Experimentally, LiMnO2 (Pmmn) has a = 2.808, b = 4.574, c = 5.752 Å (diffraction, on the paper's own axes). Experimentally, unstrained LiMnO2 (orthorhombic, Pmmn) has a density of 4.2 g/cm³. Calculations on LiMnO2 [Pmmn] (+0.5% biaxial strain in the (010) plane) with DFT-r2SCAN yield a lattice parameter a of 2.812 angstrom, a b of 4.534 angstrom, a cell parameter along the c axis of 5.738 angstrom, a crystallographic density D_x of 4.261 g/cm^3, a mean NN distance of 1.951 angstrom and a minimum first-shell distance around O of 1.904 angstrom.
Experimentally, MgTiO3 (geikielite, rhombohedral, R-3) at ambient pressure has a density of 3.896 g/cm³ (X-ray). Calculations on magnesium titanate (MgTiO3) [P4mm] (at p = 2.5 GPa) with DFT-r2SCAN yield a lattice parameter a of 3.679 angstrom, a cell parameter along the c axis of 4.425 angstrom, a crystallographic density D_x of 3.332 g/cm^3, a mean NN distance of 1.874 angstrom, a minimum first-shell distance around Mg of 2.046 angstrom and a maximum distance from Mg to its first-shell neighbors of 2.046 angstrom.
In the lab, Na3Sb (P63/mmc) shows a = 5.366 Å (Na3As type) and a density of 2.68 g/cm³ (hexagonal, calculated from X-ray cell). With DFT-PBEsol, we obtain for Na3As-type sodium antimonide a lattice parameter a of 5.304 angstrom, a cell parameter along the c axis of 9.433 angstrom, a crystallographic density D_x of 2.756 g/cm^3, a mean NN distance of 3.100 angstrom, a minimum first-shell distance around Sb of 3.062 angstrom and a maximum distance from Sb to its first-shell neighbors of 3.445 angstrom.
In experiments on unstrained PtBi2 (pyrite, Pa-3), the density is 13.526 g/cm³ (298 K). In experiments on unstrained PtBi2 (trigonal layered, P31m), a = 6.571, c = 6.159 Å (single crystal). With DFT-PBE, we obtain for PtBi2 [P31m] (-3% biaxial strain in the (0001) plane) a lattice parameter a of 6.477 angstrom, a cell parameter along the c axis of 6.570 angstrom, a crystallographic density D_x of 12.80 g/cm^3, a mean NN distance of 2.820 angstrom, a minimum first-shell distance around Pt of 2.794 angstrom and a maximum distance from Pt to its first-shell neighbors of 2.917 angstrom.
With PBE+D3(BJ), we obtain for TlHg3O2 [Pmma] a lattice parameter a of 7.304 angstrom, a b of 6.308 angstrom, a cell parameter along the c axis of 6.017 angstrom, a crystallographic density D_x of 10.04 g/cm^3 and a mean NN distance of 2.276 angstrom.
With DFT-PBE, we obtain for PbRu2SnO6 [P4/mmm] a lattice parameter a of 3.981 angstrom, a cell parameter along the c axis of 7.913 angstrom, a crystallographic density D_x of 8.261 g/cm^3 and a mean NN distance of 2.145 angstrom.
Calculations on Nb5MoN6 [P-6m2] (-1.6% (0001) biaxial strain) with DFT-PBEsol yield a lattice parameter a of 2.879 angstrom, a cell parameter along the c axis of 17.17 angstrom, a crystallographic density D_x of 8.686 g/cm^3, a mean NN distance of 2.187 angstrom, a minimum first-shell distance around N of 2.162 angstrom and a maximum distance from N to its first-shell neighbors of 2.204 angstrom.
Calculations on Hf3TiO8 [I-42m] (+2.4% uniaxial strain along [110]) with DFT-r2SCAN yield a lattice parameter a of 4.999 angstrom, a cell parameter along the c axis of 10.36 angstrom, a crystallographic density D_x of 9.135 g/cm^3, a mean NN distance of 1.968 angstrom, a minimum first-shell distance around O of 1.840 angstrom and a maximum distance from O to its first-shell neighbors of 2.242 angstrom.